{"compound": "NiPdCo₄", "space_group": "P6̄m2", "method": "MACE-MPA-0 (machine-learned potential)", "remark": "without LO-TO splitting", "top zone-centre optical mode [1/cm]": 260}
{"compound": "3R-copper indium oxide", "system": "ε = -1.5% along [11̄00], all other strain components zero", "method": "GGA-PBEsol", "remark": "without LO-TO splitting", "top zone-centre optical mode [1/cm]": 667, "experiment": "unstrained CuInO2 (3-layer polytype, R-3m): highest zone-centre phonon 678 cm⁻¹ (powder, Raman)"}
{"compound": "Cu₃AsCl₃", "space_group": "Pm", "method": "PET-OMAD-S (machine-learned potential)", "remark": "without LO-TO splitting", "top zone-centre optical mode [1/cm]": 291}
{"compound": "Hf2Ir3CuSi4", "space_group": "P-4m2", "method": "PET-OMat-S (machine-learned potential)", "remark": "without LO-TO splitting", "top zone-centre optical mode [1/cm]": 439}